First-principles data

Crystal; Symmetry; Functional; Volume [Å³ per atom]; expt.
KRbLiHgF6; F-43m; r2SCAN-L; 15; -
Pd2Cu5; C2/m; PET-OMat-S (machine-learned potential); 13; -
hexagonal YH₃O₃; P6₃/m; HSE06; 9; volume 8.59 Å³/atom (diffraction)
BaSrZn₆In; P3m1; LDA; 20; -